WTaS2Se2 (P-6m2)
functional: PBEsol
D(E) averaged from about 0.2 eV below to about 0.2 eV above EF: 0.432 states/eV per atom

ZrOHCl (Pmm2), -0.8% (001) biaxial strain
functional: PW91
D(E) averaged from about 0.2 eV below to about 0.2 eV above EF: 0.594 states/eV per atom
average band velocity magnitude at EF: 2.173 10⁵ m/s

Sn2CGe (P3m1), under uniaxial strain of -1% in the [0001] direction
functional: PBE
D(E) averaged from about 0.2 eV below to about 0.2 eV above EF: 0.206 states/eV per atom
average band velocity magnitude at EF: 3.731 10⁵ m/s
strain energy: 0.969 meV/atom
uniaxial stress (+ tensile, − compressive): -1.375 GPa

AgAl5 (C2/m)
functional: LAK
D(E) averaged from about 0.2 eV below to about 0.2 eV above EF: 0.317 states/eV per atom

ordered NiSi0.75Ge0.25 (Pm), under uniaxial strain of +3% in the [100] direction
functional: PBE
remark: doubtful: the k-mesh, or the interpolation on it, may be too coarse
D(E) averaged from about 0.2 eV below to about 0.2 eV above EF: 0.294 states/eV per atom

TaNb3N4 (Pmm2), -1.5% biaxial strain in the (001) plane, other dimensions held
functional: AM05
D(E) averaged from about 0.2 eV below to about 0.2 eV above EF: 0.190 states/eV per atom

PtCuNi (F-43m)
functional: PBEsol
D(E) averaged from about 0.2 eV below to about 0.2 eV above EF: 1.450 states/eV per atom
average band velocity magnitude at EF: 1.718 10⁵ m/s
spin polarization near the Fermi level: -74.74 %
largest local spin magnetic moment μ_spin: 0.697 μB

Cu3Al (Pmmn), +1% biaxial strain in the (010) plane
functional: PBEsol
D(E) averaged from about 0.2 eV below to about 0.2 eV above EF: 0.327 states/eV per atom

ordered Ba0.5Ca0.5MnBi2 (P4mm), +2% (100) biaxial strain
functional: PBEsol
remark: not the ground state; doubtful
D(E) averaged from about 0.2 eV below to about 0.2 eV above EF: 0.699 states/eV per atom

Mg5Pb (R32)
functional: r2SCAN
D(E) averaged from about 0.2 eV below to about 0.2 eV above EF: 0.402 states/eV per atom

MgSn2Cd2S5 (Imm2), +1.6% biaxial strain in the (010) plane
functional: r2SCAN+rVV10
D(E) averaged from about 0.2 eV below to about 0.2 eV above EF: 0.118 states/eV per atom

W3Ta3PtAg (Pmmm)
functional: LDA (VWN)
D(E) averaged from about 0.2 eV below to about 0.2 eV above EF: 0.857 states/eV per atom

NiAsSe3 (C2/m)
functional: LDA
D(E) averaged from about 0.2 eV below to about 0.2 eV above EF: 0.607 states/eV per atom

NbWO5 (I4mm), P = 2 GPa
functional: PBE
D(E) averaged from about 0.2 eV below to about 0.2 eV above EF: 0.278 states/eV per atom

L12-ordered PtFe3
functional: PBEsol
D(E) averaged from about 0.2 eV below to about 0.2 eV above EF: 1.157 states/eV per atom
average band velocity magnitude at EF: 3.181 10⁵ m/s
spin polarization near the Fermi level: -37.01 %
VRH shear modulus G: 59.51 GPa
Hill-averaged Young's modulus: 161.8 GPa
second-order elastic constant C11: 225.2 GPa

NiZnInBi (P3m1), +1.5% (0001) biaxial strain
functional: PBE
D(E) averaged from about 0.2 eV below to about 0.2 eV above EF: 0.399 states/eV per atom
average band velocity magnitude at EF: 8.012 10⁵ m/s

SnCd3Se2Te2 (Pm)
functional: r2SCAN+rVV10
D(E) averaged from about 0.2 eV below to about 0.2 eV above EF: 0.183 states/eV per atom

ZrAlB4 (Pmmm)
functional: PBE
D(E) averaged from about 0.2 eV below to about 0.2 eV above EF: 0.161 states/eV per atom
VRH shear modulus G: 134.1 GPa
Hill-averaged Young's modulus: 333.3 GPa
Poisson's ratio (Voigt–Reuss–Hill average): 0.243
speed of sound (longitudinal, polycrystalline): 9.141 km/s
aggregate shear-wave velocity VS: 5.324 km/s

Zr6FeTe2 (P-62m)
functional: MS2
D(E) averaged from about 0.2 eV below to about 0.2 eV above EF: 0.780 states/eV per atom

Li2MnCoP2 (P-4m2), +1% (001) biaxial strain
functional: PBEsol
D(E) averaged from about 0.2 eV below to about 0.2 eV above EF: 0.527 states/eV per atom
strain energy: 1.537 meV/atom
⟨σ∥⟩ (tension positive): 1.878 GPa

CoNiGe2 (Pmc21), under uniaxial strain of +1% in the [010] direction
functional: r2SCAN
D(E) averaged from about 0.2 eV below to about 0.2 eV above EF: 0.285 states/eV per atom

B2 PtMn, P = 10 GPa
functional: PBE
D(E) averaged from about 0.2 eV below to about 0.2 eV above EF: 0.604 states/eV per atom
average band velocity magnitude at EF: 5.763 10⁵ m/s
spin polarization near the Fermi level: -42.14 %
largest local spin magnetic moment μ_spin: 3.840 μB
experimental value: PtMn (P4/mmm) at ambient pressure: ordered moment = 4.3 μB (for Mn, neutron diffraction)

bcc antimony
functional: r2SCAN
D(E) averaged from about 0.2 eV below to about 0.2 eV above EF: 0.589 states/eV per atom
average band velocity magnitude at EF: 14.82 10⁵ m/s
VRH shear modulus G: 26.55 GPa
Hill-averaged Young's modulus: 70.08 GPa
Poisson's ratio (Voigt–Reuss–Hill average): 0.320
speed of sound (longitudinal, polycrystalline): 3.646 km/s
experimental value: Sb (R-3m): shear modulus = 19.8 GPa, Young's modulus = 78 GPa (293 K), longitudinal speed of sound = 3.4 km/s (solid, probably near melting point); Sb (α-As type, R-3m): Poisson's ratio = 0.25

Ti3Nb2N5 (R-3m), P = 12 GPa
functional: rSCAN
D(E) averaged from about 0.2 eV below to about 0.2 eV above EF: 0.388 states/eV per atom

Li3ZnSn (R3m), +2.4% uniaxial strain along [0001]
functional: PBE
D(E) averaged from about 0.2 eV below to about 0.2 eV above EF: 0.216 states/eV per atom
strain energy: 2.360 meV/atom
uniaxial stress (+ tensile, − compressive): 1.783 GPa

Hg3SSe2 (P-3m1)
functional: r2SCAN
remark: doubtful
D(E) averaged from about 0.2 eV below to about 0.2 eV above EF: 0.436 states/eV per atom

NiAs-type SnCu
functional: r2SCAN+D3(BJ)
D(E) averaged from about 0.2 eV below to about 0.2 eV above EF: 0.311 states/eV per atom
average band velocity magnitude at EF: 11.97 10⁵ m/s

C15 HfZn2 (Fd-3m)
functional: LDA+SOC
D(E) averaged from about 0.2 eV below to about 0.2 eV above EF: 1.120 states/eV per atom

MnFe2Ni3 (P2/m), -1.5% (001) biaxial strain
functional: AM05
D(E) averaged from about 0.2 eV below to about 0.2 eV above EF: 1.033 states/eV per atom
spin polarization near the Fermi level: 26.24 %
largest local spin magnetic moment μ_spin: 2.360 μB

AuCuSn8 (C222), +3% shear strain between [100] and [001]
functional: SCAN
remark: doubtful
D(E) averaged from about 0.2 eV below to about 0.2 eV above EF: 0.418 states/eV per atom

YScGa2N4 (P4/mmm)
functional: r2SCAN
remark: doubtful
D(E) averaged from about 0.2 eV below to about 0.2 eV above EF: 0.041 states/eV per atom

Sr2Mn2O5 (P4/mmm), spins alternating (100) planes
functional: PBEsol
D(E) averaged from about 0.2 eV below to about 0.2 eV above EF: 0.123 states/eV per atom
largest local spin magnetic moment μ_spin: 2.525 μB
energy relative to the FM-initialized state: -79.09 meV per Mn atom
experimental value: Sr2Mn2O5 (Pbam): ordered moment = 3.44 μB (for Mn, 20 K, neutron powder diffraction)